First-principles data

Within HSE06@PBE, In1 Nb1 O6 Sr2 (space group P4/mmm) is found to have a computed E_g^dir of 3.796 eV.

zinc-blende SiGe (space group F-43m) was studied in HSEsol, where its computed E_g^dir equals 2.427 eV.

Al3 In1 O8 Zn2 (space group R-3m) (+3.6% shear strain between [1-100] and [0001]) was studied in r2SCANh, where its computed E_g^dir equals 4.458 eV.

Within GLLB-SC, Al1 Ga3 P4 (space group P-43m) is found to have a computed E_g^dir of 2.660 eV.

Within r2SCAN meta-GGA, Pb5 Se2 Te3 (space group C2/m) (-0.5% biaxial strain in the (001) plane) is found to have a computed E_g^dir of 0.685 eV.

Within HSE06 hybrid DFT, Cd1 Hg1 S3 Zn1 (space group Imm2) is found to have a computed E_g^dir of 1.817 eV.

Within HSE06 hybrid DFT, Ba2 O6 Ti1 Zr1 (space group P4mm) (started as Cm) is found to have a computed E_g^dir of 3.913 eV.

Ge1 In2 O7 Si1 (space group Cm) (-2.4% biaxial strain in the (010) plane) was studied in PBE0@PBE, where its computed E_g^dir equals 4.847 eV.

hexagonal Na3Sb (space group P63/mmc) (at 4 GPa) was studied in HSE06@PBE, where its computed E_g^dir equals 1.476 eV. In experiments on Na3Sb (hexagonal, P63/mmc), the band gap is 1.1 eV (n-type photocathode).

In2GaAl3N6 (space group P31m) (+2.4% uniaxial strain along [0001]) was studied in DFT (PBE), where its computed E_g^dir equals 1.216 eV.

Hg1 Se4 Te1 Zn4 (space group Imm2) (-2.4% biaxial strain in the (001) plane) was studied in HSE06 hybrid DFT, where its computed E_g^dir equals 1.256 eV.

Within GW (G0W0 from PBEsol), boron nitride (BN) (space group P6_3/mmc) is found to have a computed E_g^dir of 5.268 eV. When BN (hexagonal (layered), P63/mmc) is measured, the smallest direct gap is 6.42 eV (film, 300 K, photocurrent excitation spectroscopy).

Mo1 S1 Se1 (space group P-6m2) was studied in GW (G0W0 from PBEsol), where its computed E_g^dir equals 1.307 eV.

Si3 Sn1 (space group R3m) was studied in WC (remark: doubtful: the gap is so narrow that the bands may be crossed or inverted), where its computed E_g^dir equals 0.340 eV.

Within HSE06@PBE, CuAu-ordered Ga2PAs (space group P-4m2) (+1.6% biaxial strain in the (001) plane) is found to have a computed E_g^dir of 1.329 eV. As measured, GaP0.5As0.5 (alloy, F-43m) has a smallest direct gap of 2.04 eV (polycrystal, 1e+17 carriers per cm³, 300 K, electroreflectance).

Al1 Ga1 In2 O6 (space group R3) was studied in DFT (PBEsol), where its computed E_g^dir equals 2.299 eV.

YInAlN3 (space group P3m1) was studied in revPBE, where its computed E_g^dir equals 1.837 eV.

Within HSE06@PBE, Mg2 S1 Se1 (space group R3m) (at 3 GPa) is found to have a computed E_g^dir of 3.778 eV.

In1 N3 Sc1 Y1 (space group P3m1) (+1.5% biaxial strain in the (0001) plane) was studied in r2SCAN meta-GGA, where its computed E_g^dir equals 2.510 eV.

Ba2TiPbO6 (space group P4/mmm) was studied in HSE06 hybrid DFT, where its computed E_g^dir equals 2.476 eV.

Ba3 Mo4 O16 Sr1 (space group P1) (+1.5% biaxial strain in the (010) plane) was studied in HSE06@PBE, where its computed E_g^dir equals 5.807 eV.

In1 O6 Sc3 (space group Pm) (at 8 GPa) was studied in GW (G0W0 from PBEsol), where its computed E_g^dir equals 4.363 eV.

alpha-cristobalite germanium dioxide (-1.6% biaxial strain in the (110) plane) was studied in PW91, where its computed E_g^dir equals 3.462 eV. Experiment gives unstrained GeO2 (rutile, P42/mnm) a band gap of 4.6 eV (single crystal, spectroscopic ellipsometry).

cubic cesium hexafluoroaluminate (+0.5% uniaxial strain along [110]) was studied in DFT (PBEsol), where its computed E_g^dir equals 6.483 eV.